First-principles data

Task: estimate the r2SCAN+DMFT at 600 K with a fixed double counting result for CuMnVSe4 in Imma (double counting: fixed, kelvin: 600).
Answer: proportion of states on the magnetic ions at the poorer edge of the DMFT band gap, defined as 0 if the gap is absent or set by a broad band 0.00 %

Q: What does HSE06 give for Rb3AsSe4 in Pnma?
A: The magnetization M is 0.00 μ_B/atom.

Q: What does r²SCAN give for the (100) surface of InTi2Se4 in Fd-3m?
A: The surface formation energy is 0.48 J/m2.

Task: estimate the r2SCAN+rVV10 result for Ga(CO3)F in Pnnm.
Answer: enthalpy of formation -1.90 eV per atom

Q: What does r²SCAN give for SrMgO in P4/nmm (no spin)?
A: The V/N is 24.9 Å3/atom.

Task: estimate the r²SCAN result for the KSrTiRuO6 (101) surface in Pmmm.
Answer: surface formation energy 1.08 J/m2

Task: estimate the r²SCAN result for Mn4BeAlB4 in Immm.
Answer: enthalpy of formation -0.34 eV per atom

Q: What does r2SCAN+rVV10 give for AsTeCl in F-43m?
A: The bulk modulus B is 23 GPa.

Task: estimate the r2SCAN+rVV10 result for YAu3P2 in Ibam.
Answer: enthalpy of formation -0.53 eV per atom

Task: estimate the PBEsol+DMFT at 600 K with a fixed double counting, paramagnetic result for Heusler Pd2TiSn (double counting: fixed, kelvin: 600).
Answer: charge gap of the paramagnetic DMFT solution 0.0 eV, m*/m_DFT from DMFT 1.20, DMFT-calculated electronic heat capacity coefficient per f.u. 6.3 mJ/(mol K²), max. long-lived local moment mz (DMFT, PM phase) 0.20 Bohr magnetons and highest DMFT-calculated instantaneous local moment along the quantization axis 1.64 Bohr magnetons

Q: What does r²SCAN give for Sn2TcO6 in Pbcn?
A: The bulk modulus B is 211 GPa.

Q: What does r²SCAN give for RaLa2Y2Sc2HfO12 in P1?
A: The calculated Eg^dir is 4.53 eV.

Q: What does r2SCAN+rVV10 give for MgAu2S2 in I4_1/a?
A: The theoretical density is 5.72 g/cm^3, the E_hull (compound itself excluded from the hull) is 242 meV/atom and the cohesive energy is 3.59 eV per atom.

Task: estimate the r²SCAN result for YRuO4 in P2_1/c.
Answer: theoretical density 5.88 g/cm^3, E_hull (compound itself excluded from the hull) -33 meV/atom and cohesive energy 5.93 eV per atom

Q: What does r²SCAN give for indium in R-3m?
A: The V/N is 26.5 Å3/atom.
Measurements on In (I4/mmm) find a volume of 26.02 Å³/atom (diffraction).

Q: What does r2SCAN+U+rVV10 give for the FeBrCl2 (110) surface in C2/c?
A: The surface formation energy is 0.10 J/m2.